Simulation summary

Compound  Symmetry  System  measured  Method  Remark  Result
CuHg2Be2InTe6  C2  -  -  DFT-HSE06  -  computed least direct gap 1.50 eV
Na2PdPtCuAg  Cm, No. 8  -  -  DFT-r2SCAN  -  shear modulus 39 GPa; Young's modulus 101 GPa
In2Si4O9(12-30)  P6_3/m, No. 176  -  -  DFT-r2SCAN  -  ionization energy 5.1 eV
Mn2As (dimanganese arsenide)  R-3m, No. 166  -  Mn2As (P4/nmm): volume 14.86 Å³/atom (diffraction)  DFT-r2SCAN  -  volume 16 Å³/atom
CaPbMg14Te16  P-4m2  -  -  DFT-r2SCAN  -  energy above competing phases 48 meV/atom
Mn4GeP  Pnma  (102) surface  -  DFT-r2SCAN  -  surface energy 1.5 J/m2
double perovskite strontium aluminum tantalate  -  -  -  DFT-r2SCAN  -  density-of-states mass of the electrons 2.59 mₑ; density-of-states mass of the holes 5.12 mₑ; electrons' least distance to the next band, among the states near their edge 0.00 eV; electron mass in the lightest direction 1.01 mₑ; electron mass in the heaviest direction 1.01 mₑ; distance from the electrons' edge to the other spin's 0.00 eV
LaMg3Sb3  R-3, No. 148  -  -  r2SCAN+rVV10  -  volume 31 Å³/atom
KHf10O2N9  P-3m1, No. 164  -  -  DFT-r2SCAN  -  energy of formation -2.1 eV/atom
Te2O5 (tellurium pentoxide)  P2_1, No. 4  -  -  DFT-HSE06  -  computed least direct gap 3.37 eV
Co2VN3  Imm2  (031) surface  -  DFT-r2SCAN  on the Co2V side of (031), with the saddle 0.54 eV below the gas  barrier to splitting gaseous H2O in r2SCAN 0.00 eV
Mo7Si15BPO48  P1  -  -  r2SCAN+U  -  energy of formation -2.6 eV/atom
HfTi2Al(110)  Cmcm, No. 63  -  -  DFT-r2SCAN  -  surface energy 2.1 J/m2
Y5Ag2(001)  C2/c, No. 15  -  -  DFT-r2SCAN  -  work function 3.2 eV
Ir7As5Te2Se9  P1, No. 1  -  -  G₀W₀@r2SCAN (with r2SCAN's spin-orbit coupling added)  -  computed least direct gap by G0W0 with spin-orbit coupling 1.07 eV; computed excess of the least direct gap over the band gap by G0W0 with spin-orbit coupling 0.17 eV
Zr13N15  C2/m, No. 12  -  -  a learned potential, on a structure that the potential relaxed and DFT didn't  -  volume by a learned potential, on a structure that it relaxed and DFT didn't 12.79 Å³ per atom; formation energy by a learned potential, on a structure that it relaxed and DFT didn't -1.753 eV per atom; energy above rivals by a learned potential, on a structure that it relaxed and DFT didn't 51 meV per atom
LaMoO5  P-1, No. 2  -  -  r2SCAN+U  -  net moment 0.0 μB/atom
Cs20Li2Ag8BiTa9Te40  F222  -  -  DFT-HSE06  -  computed band gap with spin-orbit coupling 1.00 eV
Rb2SnF4(010)  Pnma, No. 62  -  -  DFT-r2SCAN  -  semilocal ionisation energy 4.17 eV; semilocal electron affinity 1.84 eV
Cs8Mg32Sb3As21  P4/mmm, No. 123  -  -  DFT-r2SCAN  -  shear modulus 19 GPa; Young's modulus 46 GPa
Gd2Ti2O5Se2  I4/mmm, No. 139  -  -  DFT-r2SCAN  -  density 6.11 g/cm³; energy above competing phases -8 meV/atom; cohesive energy 6.41 eV/atom
In2Se5  P2_1/m, No. 11  -  -  DFT-HSE06  -  computed least direct gap 1.98 eV
WPd12  Im-3, No. 204  -  -  DFT-r2SCAN  -  density 12.03 g/cm³; energy above competing phases 69 meV/atom; cohesive energy 4.40 eV/atom; states at Fermi level 0.76 per eV per atom
Pt2CuAg  R-3m, No. 166  -  -  r2SCAN+rVV10  -  net moment 0.0 μB/atom
YPa3Pt4  P-1, No. 2  -  -  DFT-r2SCAN  -  bulk modulus 129 GPa
Li15MnO7N  Pm, No. 6  -  -  PBE0  -  computed band gap 5.2 eV
AlZr3Ge2Te3  Pmmn  -  -  DFT-r2SCAN  -  shear modulus 58 GPa; Young's modulus 142 GPa
HoCo2P2  I4/mmm, No. 139  -  -  DFT-r2SCAN  -  bulk modulus 164 GPa
Ca5Nb35C39  P4/m, No. 83  -  -  DFT (LDA)  -  shear modulus 196 GPa; Young's modulus 479 GPa
La2Ga4O9  Pbam, No. 55  -  -  r2SCANh  -  energy of formation -2.6 eV/atom
Ca2GaTaO6  P21/c  -  -  HSE06, of the electrons alone, at long wavelengths  -  birefringence 0.013; refractive index 1.991
Zr2Sn  P6_3/mmc, No. 194  -  -  DFT-r2SCAN  -  volume 22 Å³/atom